Computed values

| formula | symmetry | case | functional | remark | result | measured |
|---|---|---|---|---|---|---|
| Al₂Tl₂SSe₃ | P3m1 | - | r²SCAN | - | a-axis length 3.724 angstrom; c-axis lattice parameter 15.38 angstrom; mass density 6.579 g cm⁻³; nearest-neighbor distance averaged over all atoms 2.722 angstrom; shortest Se–X distance (X in the first shell) 2.565 angstrom; longest Se–neighbour distance in the first coordination sphere 2.572 angstrom | - |
| MnInGaTe₄ | I4̄ | - | GGA-PBEsol | not the ground state | Voigt–Reuss–Hill shear modulus 15.48 GPa; Hill-averaged Young's modulus 39.54 GPa; elastic stiffness constant C11 43.68 GPa; elastic stiffness constant C12 25.63 GPa; elastic stiffness constant C13 21.57 GPa; elastic stiffness constant C33 41.41 GPa | - |
| InGa₂Al₂As₅ | I4̄m2 | -3% [110] uniaxial strain | r²SCAN | - | E_strain 4.951 meV atom⁻¹; applied uniaxial stress (σ > 0 for tension) -2.137 GPa | - |
| MoW₂Mn₆Pt₃ | C2/m | - | SOGGA11 | doubtful: it includes the strain energy of another functional's geometry | E_mix (ref. MoMn₂Pt and WMn₂Pt, both P4/mmm) 0.333 meV atom⁻¹ | - |
| Au2CdSiTe4 | I-42m | - | BEEF-vdW | - | E_form -0.10 eV atom⁻¹ | - |
| Li₂Pb₂Se₃ | C2/m | - | r²SCAN+SOC | - | calculated energy band gap 0.55 eV | - |
| MgCdZn₂TeSe₃ | Cm | strained +1.5% in shear between [010] and [001] | r²SCAN | without LO-TO splitting | highest-frequency Γ mode without LO–TO splitting 295 cm⁻¹ | - |
| TaTi₃S₄Se₄ | P3m1 | - | DFT-LDA | doubtful: it includes the strain energy of another functional's geometry | E_form -1.08 eV atom⁻¹ | - |
| HfSe₂IBr | C2 | - | r²SCAN+D3(BJ) | - | mass density 5.980 g cm⁻³; nearest-neighbor distance averaged over all atoms 2.600 angstrom; a-axis length 6.974 angstrom; cell length b 12.56 angstrom; c-axis lattice parameter 7.249 angstrom; conventional-cell β 108.1 deg | - |
| rutile SnO₂ | - | (100) biaxial strain, ε = +0.75% | PET-OMat-S+D3(BJ) (machine-learned potential) | - | orientation-averaged phonon thermal conductivity at room temperature 34.22 W/mK; lattice thermal conductivity κ_⊥ (normal to c) at room temperature 29.19 W/mK; c-axis κ_lat at room temperature 44.27 W/mK; orientation-averaged phonon thermal conductivity at room temperature for isotopically pure material 35.90 W/mK | unstrained SnO2 (P42/mnm): thermal conductivity = 30.3 W/(m K) (ceramic, 311 K, 98% SnO2, bulk density 6.62 g/cm3), thermal conductivity = 98 W/(m K) (along c, 300 K); unstrained SnO2 (rutile, P42/mnm): thermal conductivity = 55 W/(m K) (in the basal plane) |
| rock salt GaTe | Fm3̄m | -1% [111] uniaxial strain | PET-OMat-S (machine-learned potential) | - | V/N 25.8 A^3/atom | unstrained GaTe (C2/m): volume = 29.94 Å³/atom (diffraction) |
| In2B2P3Sb | R3m | - | PET-OMAD-S (machine-learned potential) | without LO-TO splitting | highest-frequency Γ mode without LO–TO splitting 723 cm⁻¹ | - |
| WCoPt | Imm2 | +1% [010] uniaxial strain | r²SCAN | - | DOS within ~0.2 eV of E_F 0.714 states/eV per atom; average band velocity magnitude at E_F 4.366 10⁵ m/s; E_strain 0.879 meV atom⁻¹; applied uniaxial stress (σ > 0 for tension) 2.093 GPa | - |
| Sr₂Au₂ZnSi₅ | Amm2 | +1% [100] uniaxial strain | MACE-MPA-0 (machine-learned potential) | without LO-TO splitting | highest-frequency Γ mode without LO–TO splitting 323 cm⁻¹ | - |
| SnGe | R-3m | +2% biaxial strain in the (0001) plane | GGA-PBEsol | - | DOS within ~0.2 eV of E_F 0.190 states/eV per atom; average band velocity magnitude at E_F 4.952 10⁵ m/s; E_strain 6.010 meV atom⁻¹; ⟨σ_∥⟩ (tension positive) 1.694 GPa | - |
| Cs2TeO4 | I4/mmm | - | r²SCAN | without LO-TO splitting | highest-frequency Γ mode without LO–TO splitting 752 cm⁻¹ | - |